CeYbSe3 (Cmcm): theory against experiment

### Volume
| source | value | notes |
|---|---|---|
| r2SCAN | 26.23 Å³/atom | calculated |
| PET-OMat-S (machine-learned potential) | 26.65 Å³/atom | calculated |
| PBEsol | 25.15 Å³/atom | calculated |
| r2SCAN+rVV10 | 26.14 Å³/atom | calculated |
| lab | 25.98 Å³/atom | diffraction |